Calculations on GaBiSr2S5 (Cmc21, no. 36) with r²SCAN and r²SCAN+rVV10 (remark: signs depend on the cell's orientation) yield a clamped-ion electro-optic coefficient r51 of 0.29 pm/V, a clamped-ion electro-optic coefficient r23 of -0.71 pm/V, a clamped-ion electro-optic coefficient r33 of -0.46 pm/V, a clamped-ion electro-optic coefficient r13 of 0.24 pm/V and a clamped-ion electro-optic coefficient r42 of -0.75 pm/V.
Calculations on In3VF6 (Pnnm) with r²SCAN+U and HSE06 (remark: has imaginary modes) yield a clamped-ion dielectric permittivity ε(∞) of 4.93, a refractive index (RI) of 2.22, an optical anisotropy Δn of 0.949, an electronic zero-frequency reflectivity R(0) of 0.143, an electronic polarisability of 24.7 Å³ per formula unit and a largest ωLO among the polar modes of 542 cm-1.
Calculations on Sb2TeSe2 (R-3m, no. 166) with r²SCAN+rVV10 yield a cell volume per atom of 28.9 Å3/atom. In the lab, Sb2TeSe2 (R3m) shows a volume of 28.79 Å³/atom (diffraction).
With r2SCAN, we obtain for LaRh3B (Pm-3m) a lanthanum phonon band centre of 120 cm-1, a rhodium phonon band centre of 134 cm-1 and a boron phonon band centre of 501 cm-1.
With r2SCAN, we obtain for Hf3Ba2O8 (C2/m, no. 12) a vibrational Helmholtz free energy at 50 K of 57 meV atom⁻¹, a vibrational Helmholtz free energy at 100 K of 55 meV atom⁻¹, a vibrational Helmholtz free energy at 200 K of 43 meV atom⁻¹, a vibrational Helmholtz free energy at 298 K of 22 meV atom⁻¹, a vibrational Helmholtz free energy at 600 K of -78 meV atom⁻¹ and a vibrational Helmholtz free energy at 1000 K of -267 meV atom⁻¹.
Calculations on holes in Y3InC (Pm-3m) with r²SCAN + SOC (remark: The undoped crystal's own electrons and holes change the coefficient by 10 μV/K or more up to 10²⁰ per cm³ at 300 K, up to 10²⁰ at 600 K and up to 10²¹ at 900 K, and the second set's often at heavier doping and lower temperature too. Those values, of which some even have their sign reversed, hang on the overlap, and on giving electrons and holes the same relaxation time. r2SCAN can close a real gap. HSE06 gives these bands no gap) yield a maximum PF/τ at 300 K of 9.0 ×10¹⁰ W/(m K² s), a maximum PF/τ at 600 K of 24 ×10¹⁰ W/(m K² s) and a maximum PF/τ at 900 K of 31 ×10¹⁰ W/(m K² s).
Calculations on electrons in HoB2C2 (P4/mbm) with HSE06 yield a maximum PF/τ at 300 K of 1.4 ×10¹⁰ W/(m K² s), a maximum PF/τ at 600 K of 5.2 ×10¹⁰ W/(m K² s) and a maximum PF/τ at 900 K of 9.2 ×10¹⁰ W/(m K² s).
With r²SCAN+rVV10, we obtain for Ag2HgSnSe3S (Cm) a calculated band gap Eg of 0.12 eV.
Calculations on Li2WO4 (R-3) with r2SCAN (remark: without LO-TO splitting) yield a highest-frequency Γ mode without LO–TO splitting of 958 cm-1.
With r2SCAN, we obtain for NiHoSb (F-43m, no. 216) a high-frequency edge of the phonon DOS of 192 cm-1, a frequency of the highest longitudinal optical (LO) mode at the Γ point of 191 cm-1, an arithmetic mean of the phonon frequencies of 140 cm-1, a Debye temperature θD from the average phonon frequency of 269 K, a largest gap in the phonon spectrum of 0 cm-1 and a zero-point energy of 26.0 meV atom⁻¹.
With r2SCAN, we obtain for Cu2MgSnSe4 (I-42m) a cell volume per atom of 24.0 Å3/atom.
Calculations on Zn4B2S6O25 (P-3, no. 147) with r2SCAN yield a root mean square atomic displacement (Zn, ∥ c, 298 K) of 0.085 angstrom, a 298 K rms displacement ⟨u_⊥c²⟩^(1/2) of zinc atoms of 0.095 angstrom, a root mean square atomic displacement (B, ∥ c, 298 K) of 0.078 angstrom, a 298 K rms displacement ⟨u_⊥c²⟩^(1/2) of boron atoms of 0.078 angstrom, a root mean square atomic displacement (S, ∥ c, 298 K) of 0.088 angstrom and a 298 K rms displacement ⟨u_⊥c²⟩^(1/2) of sulfur atoms of 0.071 angstrom.